DFT results

CsBaSr2Mg7Al9N16 in P1 by DFT-HSE06 -> theoretical electronic band gap 3.77 eV
trigonal In34WN36 in P3, No. 143 by DFT-HSE06 -> theoretical electronic band gap 0.73 eV
SiSeS in P21/c by vdW-DF3-opt2 -> theoretical electronic band gap 2.47 eV
tetragonal copper tantalum sulfide in I-42m, No. 121 by DFT-HSE06 -> theoretical electronic band gap 1.59 eV; vs observed: Cu3TaS4 (sulvanite, P-43m): band gap = 2.75 eV
Li3CuF6 in R-3 by r²SCAN+U -> theoretical electronic band gap 2.46 eV
trigonal tungsten sulfoselenide in P-3m1, No. 164 by DFT-HSE06 -> theoretical electronic band gap 0.97 eV; vs observed: WSeS (P3m1): optical gap = 1.9 eV (film, 1 layer, 0 K, photoluminescence)
orthorhombic ScTiO3 in Pnma, No. 62 by DFT-HSE06 -> theoretical electronic band gap 2.05 eV
hexagonal aluminum monotelluride in P63/mmc, No. 194 by DFT-HSE06 -> theoretical electronic band gap 1.69 eV
trigonal CsLa5Ge2Te4 in P-3m1, No. 164 by DFT-r2SCAN -> theoretical electronic band gap 0.30 eV
ZnHfTeO6 in P312 by DFT-r2SCAN -> theoretical electronic band gap 2.50 eV
monoclinic Na2CdSiSe4 in Pc, No. 7 by DFT-HSE06 -> theoretical electronic band gap 2.97 eV
tetragonal Si16BC14N in I-42m, No. 121 by DFT-HSE06 -> theoretical electronic band gap 1.64 eV
Lu3Ni7B2 in P63/mmc by DFT-r2SCAN -> theoretical electronic band gap 0.00 eV
trigonal Li2TiN2 in P-3m1, No. 164 by r²SCAN+D4 -> theoretical electronic band gap 1.19 eV
tetragonal Li3CuO3 in P42/mnm, No. 136 by DFT-HSE06 -> theoretical electronic band gap 2.94 eV; vs observed: Li3CuO3 (phase not stated): band gap = 0.88 eV (298 K, n-type)
orthorhombic NiIr2Pt6 in Immm, No. 71 by DFT-r2SCAN -> theoretical electronic band gap 0.00 eV
orthorhombic MoIrPt7 in Fmm2, No. 42 by DFT (LDA) -> theoretical electronic band gap 0.00 eV
SrAs2O6 in P-31m by DFT-HSE06 -> theoretical electronic band gap 5.73 eV
Nb8Ga3N4 in P-6m2 by DFT-r2SCAN -> theoretical electronic band gap 0.00 eV
trigonal CdGe5Te6 in P3m1, No. 156 by r²SCAN+D4 -> theoretical electronic band gap 0.43 eV
triclinic Zn18InZr20N40 in P1, No. 1 by DFT-r2SCAN -> theoretical electronic band gap 0.00 eV
monoclinic Bi2O(SeO3)(SeO4) in C2/c, No. 15 by HSE06+D3 -> theoretical electronic band gap 4.48 eV
orthorhombic Li2MgBr4 in Fmmm, No. 69 by DD-r²SCANH with spin-orbit coupling -> theoretical electronic band gap 6.81 eV
cubic Pb2AlNbO6 in Fm-3m, No. 225 by DFT-HSE06 -> theoretical electronic band gap 3.61 eV